Simulation summary

Measurements on F5K2Sm (Pna21) find a volume of 16.78 Å³/atom (diffraction). F5K2Sm [Pnma, No. 62] was studied in r²SCAN, where its V/N equals 16 Å³/atom. Co on Al's site in YAl7N8 [Cm] was studied in the study of a defect (r2SCAN, along one configuration coordinate), where its defect luminescence FWHM at room temperature equals 0.52 eV and its HR factor of the defect equals 7.0. BiMnO3 [C2/c] was studied in r2SCAN+rVV10, where its modulus of elasticity in shear equals 58 GPa and its Young's modulus E equals 153 GPa. When Fe2NiO4 (Fd-3m) is measured, the formation enthalpy is -1084 kJ/mol (298 K). inverse spinel Fe2NiO4 [Imma, No. 74] was studied in r2SCANh, where its formation enthalpy equals -1.8 eV atom⁻¹. When Li3O4Ta (C2/c) is measured, the volume is 9.39 Å³/atom (diffraction). beta-Li3O4Ta was studied in HSE06, where its V/N equals 9 Å³/atom. LaSi16Y15 [Cmm2, No. 35] was studied in r²SCAN, where its V/N equals 22 Å³/atom. Within r²SCAN, AlLa2Zn7 [P-4m2, No. 115] is found to have a V/N of 20 Å³/atom. Within r²SCAN, the (201) surface plane of Rh5Ti3 [Pbam, No. 55] is found to have a surface energy per unit area of 2.3 J m-2. As measured, TbTiGe (P4/nmm) has an ordered moment of 9 μB (for Tb, give or take 0.6, at 2 K, by neutron diffraction, on a powder). Within r²SCAN, TbTiGe [I4/mmm] (remark: 4f moments left out) is found to have a largest site-resolved magnetic moment of 1.02 μB, a J_s of 0.35 T, a Fermi-level spin polarization magnitude of 35 % and a magnetic energy difference ΔE = E_other − E_FM (lowest-energy other order) of 90 meV per magnetic atom. HfCu6Si2 [P4/mmm] was studied in r2SCANh, where its computed band gap E_g equals 0.0 eV. Within HSE06, Be2S3Zn [Cc, No. 9] is found to have a computed band gap E_g of 4.1 eV. Within r²SCAN, Ga3Mn5 [P4/mmm, No. 123] is found to have a largest site-resolved magnetic moment of 3.86 μB, a J_s of 0.00 T, a Fermi-level spin polarization magnitude of 0.00 % and a magnetic energy difference ΔE = E_other − E_FM (lowest-energy other order) of -89 meV per magnetic atom. stibnite-type BiSbSe3 was studied in r2SCAN+rVV10, where its computed band gap E_g equals 1.0 eV. Br4ORbW [C2, No. 5] was studied in r2SCAN+rVV10, where its computed smallest valence-to-conduction band separation at the same k-point equals 0.96 eV. Within r²SCAN, the (20-21) surface plane of BiPd [P63/mmc, No. 194] is found to have a workfunction of 4.3 eV. Within r²SCAN, BCo3CuLu [P6/mmm, No. 191] is found to have a compression modulus of 160 GPa. Within r²SCAN, Au6Sr [I4/mmm, No. 139] is found to have a formation enthalpy of -0.4 eV atom⁻¹. As measured, WO3 (P21/c) has a density of 7.16 g/cm³ (specific gravity) and a cohesive energy of 2439.8 kJ/mol, or 6.3217 eV per atom (enthalpy of atomisation at 298.15 K). Within r2SCAN+rVV10, WO3 [P4/nmm] is found to have a crystallographic density D_x of 6.96 g/cc, a decomposition energy (negative if stable) of 18 meV atom⁻¹ and a cohesive energy E_c of 6.55 eV atom⁻¹. Cl3TlV [P63/mmc, No. 194] was studied in r2SCAN+rVV10, where its largest site-resolved magnetic moment equals 2.35 μB, its J_s equals 0.00 T and its magnetic energy difference ΔE = E_other − E_FM (lowest-energy other order) equals -172 meV per magnetic atom. Within r2SCAN+rVV10, Br6CaPb2 [R-3m, No. 166] is found to have a formation enthalpy of -1.4 eV atom⁻¹. Hf12Mo4C15F [R3m] (no spin) was studied in r²SCAN, where its crystallographic density D_x equals 11.76 g/cc, its cohesive energy E_c equals 7.58 eV atom⁻¹ and its N(E_F) equals 0.214 per eV per atom. Measurements on CaWO4 (I41/a) find a volume of 13.03 Å³/atom (diffraction). CaWO4 [C2/c] was studied in r²SCAN, where its V/N equals 13 Å³/atom. Within r2SCAN+rVV10, Ge16In15RhTe48 [P312, No. 149] is found to have a computed band gap E_g of 0.7 eV. Within RPBE, the (001) surface of WRh [Pmma] is found to have a RPBE molecular adsorption energy of N2 of -0.07 eV.